Formula  Space group  Case  Functional  Remark  Average volume per atom [Å³ per atom]  observed
GaAlS3  Cc  (001) in-plane biaxial strain of +1.5%  r2SCAN  -  22.4  -
wurtzite MgTe  -  -  r2SCAN  -  33.7  volume = 33.00 Å³/atom (diffraction)
BaSrHfZrO6  R-3m  +1% uniaxial strain along [1-100]  PET-MAD-S 1.6 (machine-learned potential)  -  14.5  -
ZnSiN2  P3m1  (0001) in-plane biaxial strain of +2.25%  PBE  -  11.2  -
hcp Mg  P63/mmc  -  PBEsol  -  22.4  volume = 23.24 Å³/atom (diffraction)
ordered Hf0.5Zr0.5O2  R-3m  under an applied pressure of 4.5 GPa  AM05  -  10.6  -
Al2TaPO8  P2  -  r2SCAN  -  9.0  -
Mg3Zn4O7  R3m  (11-20) in-plane biaxial strain of -1%  rigid-ion Morse (force field)  -  11.7  -
MoTiN2  R3m  -  PET-OMAD-S (machine-learned potential)  -  11.7  -
La2Co2O3Se2  I4/mmm  non-spin-polarized  PBE  -  15.9  La2Co2O3Se2 (I4/mmm): volume = 16.95 Å³/atom (diffraction)
BaH2  Pnma  -  PBEsol  -  17.8  volume = 18.54 Å³/atom (diffraction)
cubic BaSnO3  -  -  r2SCAN  -  14.2  volume = 13.87 Å³/atom (diffraction)
Fe7Co  Im-3m  -  MACE-MPA-0 (machine-learned potential)  -  11.8  -
rock-salt AlAs  -  -  PET-OMat-S (machine-learned potential)  -  18.7  AlAs (F-43m): volume = 22.67 Å³/atom (diffraction)
ordered FeS0.5Se0.5  P4/nmm  (001) in-plane biaxial strain of +1.5%  rev-vdW-DF2  doubtful  17.2  -
CuAlO2  I-42d  -  PBEsol  -  10.9  CuAlO2 (R-3m): volume = 10.04 Å³/atom (diffraction)
Hf3SiO8  Cmmm  ordered variant in Pmmm  PBEsol  -  11.1  -
Eu4CoSn12  Im-3m  -  PBE+U  -  27.0  -
ordered Hg0.25Zn0.75Te  Amm2  -1% strain applied along the [010] axis  Stillinger-Weber (force field)  -  29.5  -
ordered Ge0.5Si0.5O2  I4_1md  -  PBE  -  8.9  -
ScTiN2  Pmmn  +1% strain applied along the [010] axis  PET-MAD-S 1.6 (machine-learned potential)  -  10.4  -
In2AlP3  P3m1  +0.8% strain applied along the [0001] axis  PET-MAD-S 1.6+D3(BJ) (machine-learned potential)  -  23.7  -
ordered Ga3.5Al0.5N3Sb  Pm  -  MACE-MPA-0 (machine-learned potential)  -  15.6  -
Ge2Ga2Se5  P-3m1  -  rev-vdW-DF2  -  22.2  -
LiPb2O6I  Fm-3m  -3% biaxial strain in the (111) plane  PBE  -  12.7  -
RuRh3  P6_3/mmc  -  SevenNet-0 (machine-learned potential)  -  14.2  -
Zn3SeTe2  I-4m2  -  r²SCAN+rVV10+SOC  -  26.2  -
Ti3V3C2N4  C2/m  (001) in-plane biaxial strain of +1.2%  GFN1-xTB (tight binding)  -  8.7  -
Fe5CdO8  F-43m  under an applied pressure of 3 GPa  PET-OMat-S (machine-learned potential)  -  11.7  -
Ba2ZrFeO6  Fm-3m  under an applied pressure of 6 GPa  PBE  doubtful  12.8  -
GaAl5As6  Pmm2  -3% biaxial strain in the (001) plane  PBE  -  22.8  -
GeSi2O6  C222  -1.5% strain applied along the [001] axis  rigid-ion Morse (force field)  -  14.8  -